DFT results

When Al substituting for Mo in Cs2MoBr6 (space group Fm-3m) (1 in 4) is calculated with r²SCAN, the substitution energy is -1.37 eV. When a neutral silver vacancy (VAg) (site 2 of 5) in Ag5In3 (space group P3m1, trigonal) (32-atom simulation cell) is calculated with r²SCAN, the density of states within about 0.4 eV of the Fermi level is 0.325 states/eV per atom. When Ti3Ir2RhIn3 (space group P-62m, hexagonal) is calculated with GGA-PBEsol, the formation energy is -0.52 eV per atom. We ran revTPSS on Li4Ag3 (space group I4/mmm, tetragonal) and found that its density of states within about 0.4 eV of the Fermi level is 0.315 states/eV per atom. We ran r²SCAN on Ni2GaGe2 (space group Pmmn, orthorhombic) and found that its formation energy is -0.18 eV per atom. We ran r²SCAN on B substituting for Sn in stannite Cu2HgSnSe4 (space group I-42m) (1 in 4) and found that its substitution energy is 1.31 eV. When a (100)-oriented BaGa surface (space group I4/mmm, tetragonal) (slab thickness = 7.3 Å) is calculated with GGA-PBEsol, the density of states within about 0.2 eV of the Fermi level is 0.954 states/eV per atom. When Ba2FeBiO6 (space group Fm-3m, cubic) is calculated with GGA-PBEsol (remark: not the ground state), the density of states within about 0.2 eV of the Fermi level is 0.140 states/eV per atom, the spin polarisation near the Fermi level is -88.81 %, the shear modulus (Hill average) is 66.55 GPa, the Young's modulus (Hill average) is 171.7 GPa, the elastic constant C11 is 255.3 GPa and the elastic constant C12 is 76.77 GPa. When a tantalum atom occupying a vanadium lattice site (Ta_V) in Sr2V2O7 (strontium pyrovanadate) (space group C2/m, monoclinic) (site fraction 1/6) is calculated with HSE, the calculated widest gap near the Fermi level is 5.084 eV and the calculated gap between filled and empty levels is 5.084 eV. As measured, undoped Sr2V2O7 (P-1) has a band gap of 2.97 eV (powder, UV-visible absorption edge). When a neutral phosphorus vacancy (VP) (site 1 of 2) in In7P2Sb5 (space group Cm, monoclinic) (42-atom simulation cell, with respect to the elemental phases) is calculated with GGA-PBEsol, the formation energy is 2.03 eV. We ran GGA-PBEsol on a slab cut parallel to the (110) plane of ScZr4N5 (~10 Å thick ({210} of the parent cubic lattice)) and found that its density of states within about 0.2 eV of the Fermi level is 0.347 states/eV per atom. When an ultrathin sheet of Mg2Al2Se3Te2 (space group P-3m1, trigonal) (1L nanosheet) is calculated with GAM, the hole mass (harmonic mean over directions) is 0.517 m_e. When a vanadium atom occupying an antimony lattice site in famatinite Cu3SbS4 (site fraction 1/4) is calculated with BEEF-vdW (remark: doubtful: the average over energy may be far from the value at the Fermi level itself, and can even change the other way), the density of states within about 0.4 eV of the Fermi level is 0.335 states/eV per atom. When a nitrogen atom occupying an oxygen lattice site (NO) in NaBa3BiO6 (space group R-3c, rhombohedral) (site fraction 1/24) is calculated with HISS, the calculated widest gap near the Fermi level is 3.532 eV, the calculated gap between filled and empty levels is 3.532 eV, the net spin moment of the cell is 1 μB and the largest spin moment on one atom is 0.789 μB. When Mg4ZnSSe4 (space group P1, triclinic) is calculated with PET-MAD-S 1.6 (machine-learned potential), the shear modulus (Hill average) is 20.12 GPa, the Young's modulus (Hill average) is 53.49 GPa, the highest zone-centre vibration of the computed cell is 329.9 cm⁻¹, the energy of mixing from Zn5SSe4 and Mg5SSe4 in the I-4 structure is 7.846 meV/atom, the Poisson's ratio (Hill average) is 0.329 and the longitudinal speed of sound in a polycrystal is 4.814 km/s. We ran SevenNet-0 (machine-learned potential) on W5Al (space group C2/m, monoclinic) and found that its bulk modulus is 288 GPa. We ran r²SCAN on Cu3AgHg2Si2Se4Te4 (space group C2, monoclinic) and found that its volume is 26.2 Å³ per atom. We ran optB86b-vdW on a (100) film of Tc2P3 (about 10 Å thick, with Sb for the outermost P) and found that its work function is 4.66 eV. When MoAl2Cu3 (space group C2, monoclinic) is calculated with GGA-PBEsol, the volume is 13.3 Å³ per atom. We ran GGA-PBEsol on TaWNb2Co6Al6 (space group I4mm, tetragonal) and found that its net magnetic moment is 0.12 μB per atom. We ran rVV10 on MnNiS4 (space group C2/m, monoclinic) and found that its calculated band gap is 0.00 eV. We ran MS1 on a neutral indium vacancy (VIn) (4-fold site) in Sr3In7Ga4 (space group P-1, triclinic) (28-atom simulation cell, with respect to the elemental phases) (remark: doubtful: it includes the strain energy of another functional's geometry) and found that its formation energy is 0.69 eV. When Ti3Fe5RuSi3 (space group Imm2, orthorhombic) is calculated with HISS+SOC, the hole mass (harmonic mean over directions) is 0.421 m_e and the energy of mixing from TiFe2Si and TiRu2Si in the Fm-3m structure is 21.08 meV/atom. We ran DFT-LDA on a sheet of Co2NiTe6 (space group P-31m) (1 layer) (remark: doubtful: the k-mesh, or the interpolation on it, may be too coarse) and found that its density of states within about 0.2 eV of the Fermi level is 0.428 states/eV per atom. We ran r2SCAN+rVV10+SOC on a scandium atom occupying a zirconium lattice site (ScZr) (site 3 of 3) in Zr3SSe3Te2 (space group P3m1, trigonal) (site fraction 1/12) (remark: doubtful: it includes the strain energy of another functional's geometry) and found that its substitution energy is -0.17 eV. We ran r²SCAN on a zinc atom occupying a germanium lattice site (ZnGe) in LaAuGe (space group P-6m2, hexagonal) (site fraction 1/12) and found that its substitution energy is 0.75 eV. We ran GGA-PBEsol on a (100)-oriented Z-phase TaCrN surface (slab thickness = 6.0 Å) and found that its density of states within about 0.2 eV of the Fermi level is 0.786 states/eV per atom. We ran r²SCAN on a (110)-oriented YSc2Ir3 surface (space group P4/mmm, tetragonal) (slab thickness = 9.1 Å) and found that its work function is 3.97 eV. We ran HSE12 on the (110) surface of Ag2HgGeS2Te2 (space group Fmm2) (6.0 Å film) and found that its calculated smallest direct gap is 2.410 eV. We ran HSE on a (110)-oriented PtGaGe surface (space group F-43m, cubic) (slab thickness = 6.3 Å) and found that its calculated band gap is 0.00 eV. We ran GGA-PBEsol on a (11-20)-oriented La3BiS2 surface (space group P-3m1, trigonal) (slab thickness = 4.3 Å) and found that its surface energy is 0.93 J/m². When Sc2Cu5NiGe (space group Cm, monoclinic) is calculated with GGA-PBEsol, the density of states within about 0.4 eV of the Fermi level is 0.492 states/eV per atom and the energy of mixing from Sc2Ni6Ge and Sc2Cu6Ge in the C2/m structure is -12.22 meV/atom.